With TM, we obtain for K4HClBr2 (space group No. 10) an electron effective mass m* of 0.82 mₑ.

Calculations on Ag2Ge (space group No. 2) with HSEsol yield a density of states within about 0.4 eV of the Fermi energy of 0.277 states/eV per atom.

Calculations on Sr2Mg2CdAgSn4 (space group C222) with MS-PBEl yield an atomic volume of 28 Å³ per atom.

Calculations on BeO (space group No. 136) (+3% equibiaxial strain in (110)) with r2SCAN0 yield a computed electronic band gap of 9.8 eV. In the lab, unstrained BeO (P63mc) shows a band gap of 10.59 eV (ground-state structure, not zinc-blende).

With PBEsol, we obtain for In5PAs4 (space group I-4m2) (+2.4% biaxial strain in the (001) plane) a lowest Γ-point phonon frequency excluding acoustic modes (imaginary reported as negative) of 43.73 cm⁻¹.

With PBEsol, we obtain for TiGeSi2O8 (space group No. 71) a low-frequency dielectric constant of 21.

Calculations on LiSrCuCl6 (space group P312) with TM yield a largest local spin magnetic moment μ_spin of 0.768 Bohr magnetons.

Calculations on TlPbTeI (space group No. 160) with rSCAN yield a formation enthalpy of -0.6 eV per atom.

With PBEsol, we obtain for Al5AsSb4 (space group No. 160) (uniaxial strain ε = +2% along [1-100]) an atomic volume of 28 Å³ per atom.

With BEEF-vdW, we obtain for Ba3SnS4 (space group No. 25) (under 6 GPa) a computed minimum vertical band gap of 1.223 eV.

Calculations on CuAuZnSiSe4 (space group No. 82) with r2SCAN yield a calculated density of 6.193 g/cc, a nearest-neighbor distance averaged over all atoms of 2.380 Å, a lattice constant a of 5.652 Å, a c of 11.25 Å and an average nearest-neighbor distance at the 4-coordinate Si site of 2.312 Å.

With r2SCAN, we obtain for Mg2GeO4 (space group No. 74) (lattice parameters set to Mg2SiO4 values) (remark: without LO-TO splitting) a highest phonon wavenumber at q = 0 (without LO–TO splitting) of 856 cm⁻¹. When unstrained Mg2GeO4 (Fd-3m) is measured, the highest zone-centre phonon is 777 cm⁻¹ (powder, Raman).

Calculations on Cs3RbC4N4 (space group No. 42) with PBEsol yield a compression modulus of 13 GPa.

With PBEsol, we obtain for TaIrCoAl (space group No. 160) (-3% equibiaxial strain in (110)) a magnetic moment per atom of 0.0 Bohr magnetons per atom.

Calculations on Sr3BiO (space group No. 221) with LDA yield a compression modulus of 50 GPa.

With PBEsol, we obtain for GaAlN2 (space group No. 160) a lattice constant a of 3.140 Å, a c of 30.76 Å, a calculated density of 4.732 g/cc, a nearest-neighbor distance averaged over all atoms of 1.911 Å, a shortest Ga nearest-neighbour distance of 1.933 Å and a distance from gallium to the furthest atom in its first coordination sphere of 1.959 Å.

Calculations on LuInW2O8 (space group No. 164) with MGGAC (remark: doubtful) yield an electron effective mass m* of 1.29 mₑ.

With BEEF-vdW, we obtain for In2Al2N3As (space group Pmm2) a formation enthalpy of -0.3 eV per atom.

With PET-OMAD-S+D3(BJ) (machine-learned potential), we obtain for BaPb2V6O18 (space group No. 5) (+3% [001]/[010] shear strain) a strain energy per atom of 0.864 meV per atom and a shearing stress (τ) of 0.633 GPa.

Calculations on Zr4CN2 (space group I-4m2) (on the lattice of Nb4CN2) with HSE06 yield a computed electronic band gap of 0.0 eV.

Calculations on NbAsP (space group No. 129) with PBEsol yield a compression modulus of 154 GPa.

With r2SCAN, we obtain for Ti3Pt3Ge2Pb (space group No. 119) (remark: doubtful) a one-third of the trace of the high-frequency dielectric tensor of 19.12 and a static refractive index n(0) averaged over directions of 4.373.

Calculations on Mn2AlSi (space group No. 123) with LDA+SOC yield a magnetic moment per atom of 0.6 Bohr magnetons per atom.

Calculations on Mg2HgZn2Se5 (space group No. 160) with RS-DDH yield a computed electronic band gap of 1.7 eV.